Task: estimate the GW (G0W0@PBE) result for tungstenite (tungsten disulfide) in P6$_3$/mmc, #194 (at 0.5 gigapascals).
Answer: computed E$_g$ 1.42 eV
Experiment gives WS2 (2H, P63/mmc) at ambient pressure a band gap of 1.35 eV.

Task: estimate the SCAN result for C$_2$SiV in P6$_3$mc, #186.
Answer: computed E$_g$ 0.00 eV

Q: What does HSE06@PBE give for berlinite (aluminium phosphate) in P3$_1$21, #152?
A: The computed E$_g$ is 7.74 eV.
In the lab, AlPO4 (phase not stated) shows an optical gap of 8.1 eV.

Q: What does PBE+D3(BJ) give for AgCl$_4$Sb in C2/m, #12?
A: The computed E$_g$ is 1.64 eV.

Task: estimate the HSE03 result for AlBN$_2$ in Amm2, #38.
Answer: computed E$_g$ 3.60 eV

Task: estimate the PBEsol result for As$_2$Ga$_5$P$_2$Sb in Cm, #8 (+1% (001) biaxial strain).
Answer: computed E$_g$ 0.45 eV

Task: estimate the PBE+D3(BJ) result for Ru2Cl3Br3 in Pm (-0.5% biaxial strain in the (001) plane).
Answer: computed E$_g$ 0.00 eV

Q: What does PBE give for Ge$_3$HSr$_5$ in I4/mcm, #140?
A: The computed E$_g$ is 0.00 eV.

Task: estimate the rev-vdW-DF2 result for HfMoSe6Sn in #156.
Answer: computed E$_g$ 0.00 eV

Q: What does HSE06@PBE give for AsBrIn$_2$ in P-6m2, #187 (remark: doubtful: the step to a band edge, which was taken from another method's bands, may not hold here)?
A: The computed E$_g$ is 0.63 eV.

Q: What does HSE06@PBE give for Bi$_2$CaMg$_2$ in P-3m1, #164 (-1.5% [0001] uniaxial strain)?
A: The computed E$_g$ is 1.08 eV.

Q: What does HSE06@PBE give for BrCdS$_2$Sb in C2/m, #12 (+1.5% [100] uniaxial strain)?
A: The computed E$_g$ is 2.29 eV.

Q: What does LDA give for Cd$_3$Y in Fm-3m, #225 (at 3 gigapascals)?
A: The computed E$_g$ is 0.00 eV.

Q: What does LDA give for CO$_2$Sn$_2$ in I-4m2, #119 (remark: doubtful: the gap is so narrow that the bands may be crossed or inverted)?
A: The computed E$_g$ is 0.05 eV.

Q: What does PBE0 give for indium phosphide (InP) (-0.5% [110] uniaxial strain)?
A: The computed E$_g$ is 1.99 eV.
Experimentally, unstrained InP (F-43m) has a band gap of 1.35 eV (300 K).

Q: What does PBEsol give for Ge$_2$Pt$_6$Si in P-6, #174 (-2.4% biaxial strain parallel to (11-20), zero out-of-plane strain)?
A: The computed E$_g$ is 0.00 eV.

Task: estimate the vdW-DF-C09 result for CoTi in P-6m2, #187.
Answer: computed E$_g$ 0.00 eV
When CoTi (Pm-3m) is measured, the band gap is 0 eV (a metal, no gap).

Task: estimate the HSE06@PBE result for CdHg$_5$Te$_6$ in C2, #5 (+3% (001) biaxial strain).
Answer: computed E$_g$ 1.15 eV

Task: estimate the LDA result for Ga2AlN3 in P3m1 (P3m1 order with 17% unlike pairs).
Answer: computed E$_g$ 2.57 eV
As measured, Ga2AlN3 (alloy, P63mc) has a band gap of 4.09 eV (film, photoluminescence peak).

Q: What does GW (G0W0@PBE) give for w-boron arsenide (+2.4% (0001) biaxial strain)?
A: The computed E$_g$ is 1.59 eV.
In experiments on unstrained BAs (cubic (zinc blende), F-43m), the band gap is 1.82 eV (single crystal, 300 K, UV-visible absorption).

Q: What does revTPSS give for InO$_6$RbZr$_2$ in I-42m, #121?
A: The computed E$_g$ is 1.71 eV.

Task: estimate the GW (G0W0@PBE) result for Al$_4$SSe$_3$ in P3m1, #156.
Answer: computed E$_g$ 2.03 eV

Task: estimate the PBEsol result for niobium (Nb) (+1.5% biaxial strain parallel to (001), zero out-of-plane strain).
Answer: computed E$_g$ 0.00 eV
Measurements on unstrained Nb (Im-3m) find a band gap of 0 eV (a metal, no gap).

Q: What does r2SCAN give for a two-dimensional structure of MgO$_2$Sn (-1.5% uniaxial strain along the shortest lattice vector)?
A: The computed E$_g$ is 2.75 eV.